Computed values

monoclinic PdPtTe4 (space group P2_1/c, no. 14), -2.4% strain applied along the [001] axis by PBEsol -> E_strain 3.572 meV/atom, uniaxial normal stress (compression negative) -1.986 GPa
tetragonal SnCdO2 (space group P4mm, no. 99) by LDA -> mean atomic volume 16.2 Å3/atom
WMo3O8 (space group P2/m) by LDA -> DOS near EF (about ±0.4 eV) 0.346 states/eV per atom
orthorhombic SnMg5CaGeO2 (space group Amm2, no. 38) by r2SCAN -> enthalpy of formation -1.25 eV per atom
D022 Al3Nb (space group I4/mmm, no. 139), (001) plane strained biaxially by +2.25% by PBEsol -> mean atomic volume 16.3 Å3/atom
matlockite-type SrFCl (space group P4/nmm, no. 129) by WC -> calculated band gap 5.76 eV
1H-CaAlSi (space group P-6m2), +1.5% biaxial strain in the (0001) plane by PBE+rVV10L (remark: without LO-TO splitting) -> maximum zone-center phonon frequency (no LO-TO splitting) 418 cm⁻¹
hexagonal Hg2La (space group P6/mmm, no. 191), (0001) plane strained biaxially by -3% by LDA (remark: without LO-TO splitting) -> maximum zone-center phonon frequency (no LO-TO splitting) 142 cm⁻¹
InGa3Al2N6 (space group Cm), -2% biaxial strain in the (001) plane by PBE -> E_strain 9.780 meV/atom, ⟨σ∥⟩ (tension positive) -6.663 GPa
orthorhombic NbTaP2 (space group Pmm2, no. 25) by PBE (remark: without LO-TO splitting) -> maximum zone-center phonon frequency (no LO-TO splitting) 386 cm⁻¹
orthorhombic AlBP2 (space group Amm2, no. 38) by LDA -> calculated band gap 0.00 eV
orthorhombic Ta2O5 (space group Cmmm, no. 65), (001) plane strained biaxially by +1.5% by r2SCAN0 -> calculated smallest valence-to-conduction band gap at the same k-point 5.231 eV [measured: unstrained Ta2O5 (Amm2): band gap 4.0 eV (powder, diffuse reflectance)]
hexagonal Ge3Si (space group P6_3mc, no. 186) by PET-MAD-S 1.6 (machine-learned potential) -> lowest zone-centre optic mode frequency (negative when imaginary) 52.34 cm⁻¹
GeMoTe3, atomically thin sheet by HSEsol -> maximum local spin moment 2.504 μB
cubic PbCsBr3 (space group Pm-3m, no. 221) by HSE06 -> calculated band gap 2.27 eV
BiSbSe3, sheet by r2SCAN -> electron band mass 0.14 m_e
NaLiSe (space group F-43m), -0.75% biaxial strain in the (001) plane by PBE -> orientationally averaged effective hole mass (harmonic average) 0.705 m_e, E_strain 0.520 meV/atom, ⟨σ∥⟩ (tension positive) -0.448 GPa
monoclinic NiCo3Si4 (space group P2_1, no. 4), (100) plane strained biaxially by +1.5% by PBE -> unit cell dimension a 4.398 Å, b-axis length 4.525 Å, c-axis length 9.055 Å, density ρ 6.409 g/cm3, mean nearest-neighbour distance 2.331 Å, min. Co–1NN distance 2.313 Å
trigonal W3TaS6Te2 (space group P3m1, no. 156) by r2SCAN (remark: doubtful) -> DOS near EF (about ±0.4 eV) 0.219 states/eV per atom
monoclinic PdP2 (space group C2/c, no. 15), (001) plane strained biaxially by +1.5% by LDA (remark: without LO-TO splitting) -> maximum zone-center phonon frequency (no LO-TO splitting) 464 cm⁻¹
orthorhombic FeTiO3 (space group Cmcm, no. 63) by PBE -> unit cell dimension a 2.884 Å, b-axis length 9.462 Å, c-axis length 7.256 Å, density ρ 5.089 g/cm3, mean nearest-neighbour distance 2.010 Å, minimum Fe–neighbor distance d_min 2.102 Å [measured: FeTiO3 (ilmenite, R-3): density 4.79 g/cm³]
fluorite CdF2, (111) plane strained biaxially by -2% by PBE -> mean atomic volume 13.7 Å3/atom [measured: unstrained CdF2 (Fm-3m): volume 13.03 Å³/atom (diffraction)]
rhombohedral AlGaS3 (space group R32, no. 155) by r2SCAN -> calculated band gap 1.68 eV
GeTi3O8 (space group Cmmm) by PBEsol -> density ρ 4.698 g/cm3, mean nearest-neighbour distance 1.921 Å, unit cell dimension a 6.434 Å, b-axis length 6.443 Å, c-axis length 5.870 Å, ⟨dNN⟩ (Ti site, 6-fold coordination) 1.954 Å
rhombohedral Al2RuBiO6 (space group R3, no. 146) by PBEsol -> mean atomic volume 10.4 Å3/atom
rhombohedral TaSSe (space group R3m, no. 160) by PBE+D3(BJ) -> mean atomic volume 19.9 Å3/atom
rhombohedral LiEuO2 (space group R-3m, no. 166) by PBE -> density ρ 4.869 g/cm3, mean nearest-neighbour distance 1.930 Å, unit cell dimension a 3.597 Å, c-axis length 17.43 Å, ⟨dNN⟩ (Li site, 2-fold coordination) 1.787 Å
cubic FeCo (space group Pm-3m, no. 221) by PET-OMat-S (machine-learned potential) -> mean atomic volume 11.5 Å3/atom [measured: volume 11.66 Å³/atom (diffraction)]
orthorhombic SnGeN2 (space group Ima2, no. 46), (001) plane strained biaxially by -2.25% by vdW-DF-C09 -> electron band mass 0.25 m_e
TiMoC (space group P3m1), +1% uniaxial strain along [0001] by PBEsol -> calculated band gap 0.00 eV
cubic PbSiO3 (space group Pm-3m, no. 221), sheared by +2.25% between the [001] and [110] axes by PBEsol -> mean nearest-neighbour distance 2.005 Å, min. O–1NN distance 1.856 Å, largest O–ligand distance in the first coordination shell 1.856 Å
TiCrN (space group P3m1) by PBEsol (remark: without LO-TO splitting) -> maximum zone-center phonon frequency (no LO-TO splitting) 642 cm⁻¹